{"formula": "Co₂AgCu", "sg": "Cm, No. 8", "xc": "HSEsol", "remark": "doubtful: it includes the strain energy of another functional's geometry", "energy relative to the P4mm order [meV/atom]": -33.19}
{"formula": "BeTl₂GeTe₄", "sg": "I-42m, No. 121", "case": "ordering with I-42m symmetry, 33% of pairs unlike", "xc": "PBEsol+D3(BJ)", "remark": "doubtful: it includes the strain energy of another functional's geometry", "energy relative to the I-42m order with 100% unlike pairs [meV/atom]": 26.50}
{"formula": "Na₂Ba₂UO₂S₄", "sg": "P-1, No. 2", "xc": "HSE06", "longest distance from O to its first shell of neighbours [Å]": 1.851}
{"formula": "Zn₄O₃S", "sg": "I-42m, No. 121", "case": "-0.8% axial strain in the [110] direction", "xc": "r2SCAN", "electron effective mass [electron masses]": 0.18}
{"formula": "Fe₃CuO", "sg": "Pm-3m, No. 221", "xc": "r2SCAN", "bulk modulus [GPa]": 118}
{"formula": "Y₂Pt₆B", "sg": "Fm-3m, No. 225", "xc": "HSE06", "formation energy [eV per atom]": -1.14}
{"formula": "AgAlSnO₄", "sg": "I-4, No. 82", "xc": "r2SCAN", "density [g/cm³]": 4.754, "mean distance to the nearest neighbour [Å]": 1.901, "lattice constant a [Å]": 5.152, "lattice constant c [Å]": 25.07, "mean distance from the Sn site to its 4 nearest neighbours [Å]": 1.955}
{"formula": "Nb₃B₂", "sg": "P4/mbm, No. 127", "case": "(001)-plane biaxial strain: -1.2%", "xc": "r2SCAN", "strain normal to the (001) plane [%]": 0.713}
{"formula": "Au", "sg": "Im-3m", "measured": "Au (Fm-3m): volume 16.88 Å³/atom (293 K, diffraction)", "xc": "SCAN", "volume [Å³ per atom]": 17.4}
{"formula": "CrIr₅", "sg": "P-62m, No. 189", "xc": "PET-OMat-S (machine-learned potential)", "lowest optical phonon at the zone centre (negative if imaginary) [cm⁻¹]": 124.2}
{"formula": "Nb₂SiC", "sg": "P6₃/mmc, No. 194", "xc": "PET-OMAD-S (machine-learned potential)", "lowest optical phonon at the zone centre (negative if imaginary) [cm⁻¹]": 104.7}
{"formula": "Hf₅SnN₈", "sg": "F-43m, No. 216", "xc": "r2SCAN", "elastic constant C44 [GPa]": 129.3, "Poisson's ratio (Hill average)": 0.289, "longitudinal speed of sound in a polycrystal [km/s]": 6.024, "transverse speed of sound in a polycrystal [km/s]": 3.283, "elastic Debye temperature [K]": 461.0}
{"formula": "TiCo₄Al₃", "sg": "P4/mmm, No. 123", "case": "(110)-plane biaxial strain: -1.2%", "xc": "r2SCAN", "density of states within about 0.2 eV of the Fermi level [states/eV per atom]": 0.607, "energy relative to the unstrained cell [meV/atom]": 4.600, "mean in-plane stress, positive in tension [GPa]": -4.890}
{"formula": "TaIr₂Al₅", "sg": "I4/mmm, No. 139", "case": "in the TaCo₂Al₅ lattice", "xc": "MS-PBEl", "density of states within about 0.2 eV of the Fermi level [states/eV per atom]": 0.139}
{"formula": "AgIn₂AsSe₂", "sg": "I-4m2, No. 119", "xc": "MS2", "volume [Å³ per atom]": 28.0}
{"formula": "CoAuAgIn", "sg": "F-43m, No. 216", "xc": "r2SCAN", "remark": "not the ground state", "magnetic moment [μB per atom]": 0.47}
{"formula": "GaP", "sg": "R-3m, No. 166", "measured": "GaP (zincblende, F-43m): static permittivity 11.1 (300 K)", "xc": "PBEsol", "remark": "doubtful", "static dielectric constant": 13.8}
{"formula": "Ta₂Sn₃S₂Se₈", "sg": "P3m1, No. 156", "xc": "rev-vdW-DF2", "density of states within about 0.4 eV of the Fermi level [states/eV per atom]": 0.308}
{"formula": "NiBiO₄", "sg": "I4₁md, No. 109", "xc": "PBEsol", "volume [Å³ per atom]": 11.6}
{"formula": "HfZr₂Se₆", "sg": "P-3m1, No. 164", "xc": "LDA", "remark": "doubtful: it relaxed to a cell whose proportions differ from the given one's by over 8%", "density of states within about 0.2 eV of the Fermi level [states/eV per atom]": 0.330}
{"formula": "SrBi₂O₆", "sg": "P-31m, No. 162", "case": "+2% axial strain in the [11-20] direction", "xc": "DD-r2SCANH", "computed smallest direct gap [eV]": 3.479, "median energy of the optical transitions [eV]": 9.438}
{"formula": "Ga₂Al₅P₄As₃", "sg": "R3m, No. 160", "case": "(10-10)-plane biaxial strain: +1%", "xc": "PET-OMAD-S (machine-learned potential)", "energy relative to the unstrained cell [meV/atom]": 1.842, "mean in-plane stress, positive in tension [GPa]": 1.400}
{"formula": "A15 Mo₃Pt", "sg": "Pm-3n, No. 223", "case": "under an applied pressure of 20 GPa", "measured": "Mo3Pt (Pm-3n) at ambient pressure: a = 4.987 Å", "xc": "r2SCAN", "lattice constant a [Å]": 4.888, "density [g/cm³]": 13.73, "mean distance to the nearest neighbour [Å]": 2.516, "shortest distance from Pt to its first shell of neighbours [Å]": 2.733, "longest distance from Pt to its first shell of neighbours [Å]": 2.733, "change in volume [%]": -6.000}
{"formula": "TiTa3Co7Cu", "sg": "P3m1", "xc": "PET-OMat-S (machine-learned potential)", "formation energy [eV per atom]": -0.19}
{"formula": "Ni₂CuPb", "sg": "Pmmn, No. 59", "xc": "r2SCAN", "remark": "doubtful: the average over energy may be far from the value at the Fermi level itself, and can even change the other way", "density of states within about 0.2 eV of the Fermi level [states/eV per atom]": 0.531}
{"formula": "ScPtCuSn", "sg": "F-43m, No. 216", "xc": "LAK", "volume [Å³ per atom]": 17.6}
{"formula": "C₇H₈N₄Te", "sg": "P2₁, No. 4", "xc": "HISS", "computed smallest direct gap [eV]": 2.698}
{"formula": "NiPSiO", "sg": "Pmc2₁, No. 26", "case": "in the MnPSiO lattice", "xc": "PBEsol", "density of states within about 0.2 eV of the Fermi level [states/eV per atom]": 0.532}
{"formula": "LaY2ScP4", "sg": "Imma", "xc": "r2SCAN", "longest distance from Sc to its first shell of neighbours [Å]": 2.858}
{"formula": "SrMnWO₆", "sg": "P312, No. 149", "xc": "PBEsol+DMFT", "largest lasting moment of a d shell in the paramagnet [μB]": 2.961, "largest instantaneous moment of a d shell [μB]": 3.162}
{"formula": "MnBi₂FeO₆", "sg": "R-3, No. 148", "xc": "MACE-MPA-0 (machine-learned potential)", "bulk modulus [GPa]": 105}
{"formula": "PtZnPb₂O₆", "sg": "R3, No. 146", "xc": "PBEsol", "formation energy [eV per atom]": -0.98}